Calculated properties

- RhLaCa2 (space group Cmcm): DFT-r2SCAN formation energy -0.4 eV atom⁻¹
- Al2PtLi (space group Fm-3m): DFT-r2SCAN average volume per atom 14 A^3/atom [observed: volume 13.44 Å³/atom (diffraction)]
- HgCl2 (space group Pnma): rev-vdW-DF2 net spin moment 0.0 μB/atom
- antiperovskite InEr3N (211): DFT-r2SCAN work function 3.0 eV